DFT results

According to r2SCAN, Reuss's bound at 300 K, Sc$_2$GeO$_5$ [C2/c] has a Reuss bulk modulus K$_R$ at 300 K (r2SCAN) of 148.6 GPa.
According to r2SCAN, Reuss's bound at 300 K, B1 ZnO has a Reuss bulk modulus K$_R$ at 300 K (r2SCAN) of 181.6 GPa. When it is measured, the bulk modulus is 202.5 GPa (powder, 300 K, high-pressure X-ray diffraction).
At the r2SCAN, Reuss's bound at 300 K level, Mg$_3$IrO$_6$ [R-3] shows a Reuss bulk modulus K$_R$ at 300 K (r2SCAN) of 136.4 GPa.
At the r2SCAN, Reuss's bound at 300 K level, Sc2InS4 [C2/m] shows a Reuss bulk modulus K$_R$ at 300 K (r2SCAN) of 30.1 GPa.
At the r2SCAN+rVV10, Reuss's bound at 300 K level, NaBC [P6$_3$/mmc] shows a Reuss bulk modulus K$_R$ at 300 K (r2SCAN) of 125.4 GPa.
At the r2SCAN, Reuss's bound at 300 K level, Mg$_3$MoO$_6$ [R3] shows a Reuss bulk modulus K$_R$ at 300 K (r2SCAN) of 140.2 GPa.
At the r2SCAN, Reuss's bound at 300 K level, Be2SiO4 [Pc] shows a Reuss bulk modulus K$_R$ at 300 K (r2SCAN) of 138.9 GPa. When Be2SiO4 (phenacite, R-3) is measured, the bulk modulus is 212.8 GPa (single crystal, 298 K, adiabatic).
At the r2SCAN, Reuss's bound at 300 K level, HfCu [P4/nmm] shows a Reuss bulk modulus K$_R$ at 300 K (r2SCAN) of 130.5 GPa.
At the r2SCAN, Reuss's bound at 300 K level, Li$_4$ZnGa$_2$ [Cmcm] shows a Reuss bulk modulus K$_R$ at 300 K (r2SCAN) of 36.3 GPa.
According to r2SCAN, Reuss's bound at 300 K, CaPt$_3$O$_6$ [Cmmm] has a Reuss bulk modulus K$_R$ at 300 K (r2SCAN) of 198.9 GPa.
At the r2SCAN, Reuss's bound at 300 K level, Be$_2$GeO$_4$ [Pnnm] shows a Reuss bulk modulus K$_R$ at 300 K (r2SCAN) of 211.2 GPa.
At the r2SCAN, Reuss's bound at 300 K level, Ti$_6$PdAs [Pm-3] shows a Reuss bulk modulus K$_R$ at 300 K (r2SCAN) of 133.9 GPa.
According to r2SCAN, Reuss's bound at 300 K, Na7Sr8Mg9 [P-3m1] has a Reuss bulk modulus K$_R$ at 300 K (r2SCAN) of 15.7 GPa.
At the r2SCAN, Reuss's bound at 300 K level, RhBO3 [P63/m] shows a Reuss bulk modulus K$_R$ at 300 K (r2SCAN) of 99.7 GPa.
At the r2SCAN, Reuss's bound at 300 K level, YAgO2 [P63/mmc] shows a Reuss bulk modulus K$_R$ at 300 K (r2SCAN) of 110.6 GPa.
According to r2SCAN, Reuss's bound at 300 K, PON [I4$_1$/a] has a Reuss bulk modulus K$_R$ at 300 K (r2SCAN) of 17.0 GPa. Measurements on PON (alloy, I-42d) find a bulk modulus of 71 GPa (X-ray diffraction in a diamond anvil cell to 48 GPa).
According to r2SCAN, Reuss's bound at 300 K, MgAl2Nb4O10 [Pnnm] has a Reuss bulk modulus K$_R$ at 300 K (r2SCAN) of 156.5 GPa.
At the r2SCAN, Reuss's bound at 300 K level, β-Ge3N4 [P63/m] shows a Reuss bulk modulus K$_R$ at 300 K (r2SCAN) of 194.2 GPa. Measurements on it find a bulk modulus of 218 GPa (β).
At the r2SCAN, Reuss's bound at 300 K level, ZrMo$_2$N$_4$ [Cc] shows a Reuss bulk modulus K$_R$ at 300 K (r2SCAN) of 252.5 GPa.
According to r2SCAN, Reuss's bound at 300 K, AlWO$_4$ [C2/m] has a Reuss bulk modulus K$_R$ at 300 K (r2SCAN) of 255.4 GPa.
At the r2SCAN, Reuss's bound at 300 K level, Mn$_2$NiBe [P4/nmm] shows a Reuss bulk modulus K$_R$ at 300 K (r2SCAN) of 94.4 GPa.
At the r2SCAN, Reuss's bound at 300 K level, MgNb2O6 [Pbcn] shows a Reuss bulk modulus K$_R$ at 300 K (r2SCAN) of 143.4 GPa.
According to r2SCAN, Reuss's bound at 300 K, Cu$_2$Ag$_6$Zn$_3$Si$_2$ [P-43m] has a Reuss bulk modulus K$_R$ at 300 K (r2SCAN) of 98.8 GPa.
At the r2SCAN, Reuss's bound at 300 K level, TbReCo [Imma] shows a Reuss bulk modulus K$_R$ at 300 K (r2SCAN) of 138.1 GPa.